First-principles data

Task: estimate the r2SCAN+rVV10 result for Li2PbF6 [P42/mnm].
Answer: electron effective mass m* 0.97 m_0

Task: estimate the r2SCAN meta-GGA result for La$_4$NiN [C2/m].
Answer: atomic volume 26.4 Å³/atom

Q: What does r2SCAN+rVV10 give for the (001) face of LiBeP [P4/nmm]?
A: The E$_{vac}$ − E$_{VBM}$ is 3.22 eV.

Task: estimate the r2SCAN meta-GGA result for Ba$_2$TeO$_5$ [Pnma] (ISPIN = 1).
Answer: atomic volume 15.5 Å³/atom

Task: estimate the r2SCAN+rVV10 result for CsPaO$_3$ [R-3].
Answer: D$_{calc}$ 6.40 g/cm3, ΔE vs. competing phases 66 meV/atom and crystal binding energy relative to isolated atoms 6.53 eV atom⁻¹

Q: What does GGA-PBEsol give for TaWSi4 [P6222] (compare: mixture)?
A: The band gap calculated with the PBEsol functional is 0.00 eV.

Q: What does vdW-DF-cx give for LiTi$_2$S$_4$ [P-3m1]?
A: The D$_{calc}$ is 3.28 g/cm3, the ΔE vs. competing phases is 14 meV/atom and the N(E$_F$) is 0.46 per eV per atom.

Q: What does r2SCAN meta-GGA give for Li2EuSiS4 [I-42m]?
A: The particle elongation (Gibbs–Wulff construction) is 1.21, the flatness of the Wulff polyhedron is 1, the surface area fraction of the dominant form on the equilibrium crystal shape is 32 %, the Wulff-shape surface energy Σγ_hkl A$_{hkl}$/ΣA_hkl is 0.58 J m⁻², the energy of formation for a particle 5 nanometres in size is -1.464 eV atom⁻¹ and the sphericity of the equilibrium crystal shape is 0.94.

Task: estimate the r2SCAN meta-GGA result for BaNi$_4$Ge [Cmmm].
Answer: atomic volume 15.4 Å³/atom

Q: What does r2SCAN meta-GGA give for Mg$_2$Zr$_5$C$_4$N$_2$ [R-3m]?
A: The net magnetic moment μ is 0.00 Bohr magnetons per atom.

Q: What does r2SCAN meta-GGA give for NaAlSi [P4/nmm]?
A: The ΔH$_f$ is -0.15 eV atom⁻¹.

Task: estimate the DD-r2SCANH with spin-orbit coupling result for RbMoO$_2$(AsO$_4$) [Fddd].
Answer: DD-r2SCANH minimum direct gap minus fundamental gap 0.00 eV

Q: What does r2SCAN+rVV10 give for the (0001) face of ThSiTe [P-3m1]?
A: The surface energy is 0.16 J m⁻².

Q: What does HSE06 hybrid DFT give for LaTh3N5 [R3m]?
A: The theoretical band gap E$_g$ is 1.98 eV.

Q: What does VASP (PBEsol) give for 4H-SiC, doped with 10^19.1 cm⁻³ Al, grown at 2175 °C with anion share 1 and 10^−1 bar of hydrogen (remark: hydrogen from H2 or its compound with the anion, whichever gives it the lower chemical potential)?
A: The log₁₀ of the hole density in cm⁻³ is 18.34, the decimal logarithm of the compensation charge density in cm⁻³ is 15.02, the log10 concentration at the solubility limit (at./cm³) is 20.68 and the supersaturation Δμ is -1.25 eV.

Task: estimate the PET-MAD (on structures that it relaxed, not DFT) result for the (110) face of B2 MgAu [Pm-3m].
Answer: MLIP activation barrier E$_a$ for NH$_3$ dissociation from the gas phase at MLIP-optimized geometries 0.39 eV and ΔE‡(NH$_3$* dissociation, MLIP//MLIP) 1.32 eV

Q: What does HSE with spin-orbit coupling, exact exchange interpolated by composition give for In2PSb at −2% strain?
A: The height of the lowest X or L valley is 0.560 eV.

Q: What does DD-r2SCANH with spin-orbit coupling give for KAuF$_6$ (potassium hexafluoroaurate) [R-3]?
A: The theoretical band gap E$_g$ is 7.17 eV.

Q: What does our DFT code (r2SCAN) give for beryllium-doped GaP with a dopant concentration of 10^19.3 cm⁻³, annealed at 475 °C after growth at 1000 °C, an anion share of 0.5 and a hydrogen partial pressure of 10^−1 bar (remark: in holes, at the solubility limit)?
A: The log10 of the doping limit per cubic centimeter is 20.29.

Task: estimate the r2SCAN+rVV10 result for the (100) face of PdS$_6$Br$_2$ [P2$_1$/c].
Answer: depth of the valence band maximum below the vacuum level in semilocal DFT 6.63 eV and semilocal electron affinity χ = E$_{vac}$ − E$_C$ 4.82 eV

Task: estimate the r2SCAN meta-GGA result for Sc$_2$Rh$_5$B$_2$Te [P4/mbm].
Answer: net magnetic moment μ 0.00 Bohr magnetons per atom

Task: estimate the r2SCAN meta-GGA result for Sr$_2$Pd$_2$Tl [Immm].
Answer: D$_{calc}$ 7.55 g/cm3, ΔE vs. competing phases 29 meV/atom, crystal binding energy relative to isolated atoms 3.37 eV atom⁻¹ and N(E$_F$) 0.48 per eV per atom

Experimentally, Bi2B8O15 (P-1) has a volume of 12.05 Å³/atom (293 K, diffraction).
Q: What does r2SCAN meta-GGA give for Bi2B8O15 [P-1]?
A: The atomic volume is 12.0 Å³/atom.

Q: What does HSE06 hybrid DFT give for AcSBr [Pnma]?
A: The theoretical band gap E$_g$ is 3.83 eV.